According to MACE-MPA-0 (machine-learned potential), rhombohedral BaAu₆Ge [No. 166] has a volume of 23.6 Å³/atom.
According to DFT (r2SCAN), neutral Al on the Ti site (Al_Ti) (14-fold site) in hexagonal Ti₆Al₂P [No. 189] (54-atom host supercell) has a density of states within about 0.4 eV of the Fermi level of 0.808 states/eV per atom.
According to DFT (r2SCAN), Ca substituting for Bi in skippenite (Bi2Se2Te) [R-3m] (1 in 14) has a calculated widest gap near the Fermi level of 1.204 eV and a calculated gap between filled and empty levels of 0.000 eV. As measured, undoped Bi2Se2Te (alloy, R-3m) has a band gap of 0.25 eV (ARPES at 10-80 K).
At the AM05 level, a (0 1 0)-oriented surface of monoclinic Ca₂AgCu₂ [No. 15] (11.1 Å thick) shows a density of states within about 0.2 eV of the Fermi level of 0.535 states/eV per atom.
According to hybrid DFT (HSE06), a (1 0 0)-oriented surface of tetragonal CaIr₂In₇ [No. 139] (6.8 Å thick) has a calculated band gap of 0.00 eV.
According to DFT (r2SCAN), Ge7C [P-43m] has a lattice constant a of 5.409 Å.
According to r2SCAN+D4, a neutral Se vacancy in ThSiSe [I4/mmm] (30-atom cell, from the pure elements) has a formation energy of 4.38 eV.
According to DFT (r2SCAN), monoclinic Y₂Ag₂Mg₂Ga [No. 8] has a bulk modulus of 66 GPa.
At the DFT (PBEsol) level, monoclinic MgCu₅ [No. 12] shows a density of states within about 0.2 eV of the Fermi level of 0.316 states/eV per atom, a shear modulus (Hill average) of 43.82 GPa, a Young's modulus (Hill average) of 118.0 GPa, a Poisson's ratio (Hill average) of 0.346, a longitudinal speed of sound in a polycrystal of 4.917 km/s and a transverse speed of sound in a polycrystal of 2.383 km/s.
At the hybrid DFT (HSE06) level, vanadium on the Se site (site 2 of 2) in 3R-gallium(II) selenide (1/14 substitution) shows a calculated gap between filled and empty levels of 0.881 eV, a net spin moment of the cell of 5 μB and a largest spin moment on one atom of 3.266 μB.
At the DFT (PBEsol) level, monoclinic Hf₂Zr₃C₅ [No. 12] shows a volume of 12.5 Å³/atom.
According to WC, Cu on the Mg site (Cu_Mg) in tetragonal K₂Mg₂AsBi [No. 99] (1/8 substitution) (remark: doubtful) has a net spin moment of the cell of 0.002 μB and a largest spin moment on one atom of 0.000 μB.
At the DFT (r2SCAN) level, hexagonal Sc₃PtGa₂Al₃ [No. 189] shows a volume of 17.6 Å³/atom.
According to DFT (r2SCAN), monoclinic CaCoF₅ [No. 15] (remark: not the ground state) has a calculated widest gap near the Fermi level of 1.277 eV and a calculated gap between filled and empty levels of 1.277 eV.
According to DFT (r2SCAN), trigonal Sr₃Fe₂GaO₉ [No. 164] has a density of states within about 0.4 eV of the Fermi level of 0.143 states/eV per atom and a largest spin moment on one atom of 2.972 μB.
At the hybrid DFT (HSE06) level, the (001) surface of YFeF6 [Fm-3m] (8.2 Å film) shows a surface energy of 0.55 J/m2.
At the hybrid DFT (HSE06) level, monoclinic Mg₂PtAg₂Pd [No. 6] shows a density of states within about 0.4 eV of the Fermi level of 0.252 states/eV per atom.
According to DFT (LDA), WPd4 [I4/m] has a density of states within about 0.4 eV of the Fermi level of 0.678 states/eV per atom.
At the PBEsol+DMFT level, LaCoBC [P4/nmm] shows a largest lasting moment of a d shell in the paramagnet of 0.539 μB, a largest instantaneous moment of a d shell of 1.489 μB and a mass enhancement of the quasiparticles of 1.742.
According to DFT (r2SCAN), orthorhombic Fe₃Ni₅ [No. 65] has a lattice constant a of 7.062 Å, a lattice constant b of 7.110 Å and a lattice constant c of 3.512 Å.
According to DFT (PBEsol), rhombohedral BaGdO₃ [No. 167] has a magnetic moment of 1.20 μB/atom.
At the hybrid DFT (HSE06) level, a neutral vacant Sn site (Va_Sn) (next to 3 Ge and 1 Sn) in monoclinic Sn₂GeSi [No. 8] (24-atom supercell, elemental reference states) (remark: doubtful: it includes the strain energy of another functional's geometry) shows a formation energy of 2.73 eV.
At the DFT (r2SCAN) level, triclinic Y₄SeS₇ [No. 1] shows a hole mass (harmonic mean over directions) of 0.855 m_e, a shear modulus (Hill average) of 31.38 GPa, a Young's modulus (Hill average) of 82.50 GPa, an energy of mixing from YS2 and YSe2 in the C2/m structure of 11.90 meV/atom, a Poisson's ratio (Hill average) of 0.315 and a longitudinal speed of sound in a polycrystal of 5.458 km/s.
According to DFT (r2SCAN), a neutral vacant Cu site (Va_Cu) in monoclinic CuAu₂Te₄ [No. 12] (28-atom supercell, elemental reference states) (remark: doubtful: it includes the strain energy of another functional's geometry) has a formation energy of -0.52 eV.
According to DFT (PBEsol), the (110) surface of ZnGaBi [F-43m] (13.9 Å film) (remark: doubtful) has a work function of 4.25 eV.
At the hybrid DFT (HSE06) level, monoclinic Rb₂Cd₂SSe₂ [No. 12] shows a lattice constant a of 14.50 Å, a lattice constant b of 4.391 Å, a lattice constant c of 8.389 Å, a density of 4.338 g/cm³, a mean distance to the nearest neighbour of 2.765 Å and a β of the conventional cell of 122.9 °.
At the rigid-ion Morse (force field) level, ZnSiO3 [Pnma] shows an elastic Debye temperature of 750.2 K.
At the DFT (r2SCAN) level, a (101) film of EuAgSeF (about 11 Å thick, with Te for the outermost Se) shows a work function of 3.82 eV.
According to DFT (r2SCAN), a neutral Ta vacancy (site 5 of 7) in Ta13Nb3 [Amm2] (32-atom cell) (remark: doubtful) has a density of states within about 0.4 eV of the Fermi level of 1.157 states/eV per atom.
At the MACE-MPA-0 (machine-learned potential) level, Ge on the Ga site (Ge_Ga) in trigonal AgZnGa [No. 156] (1/9 substitution) shows a substitution energy of 0.32 eV.
According to DFT (r2SCAN), rhombohedral CaLa₂P [No. 166] has a density of states within about 0.2 eV of the Fermi level of 1.305 states/eV per atom and a mean Fermi velocity of 2.050 10⁵ m/s.
According to DFT (r2SCAN), a neutral vacant Zn site (Va_Zn) (site 2 of 5) in rhombohedral Cd₂Zn₅S₆Te [No. 160] (42-atom host supercell) has a mean outward shift of the defect site's first shell of neighbours of 0.056 Å and a largest shift of a host atom of 0.172 Å.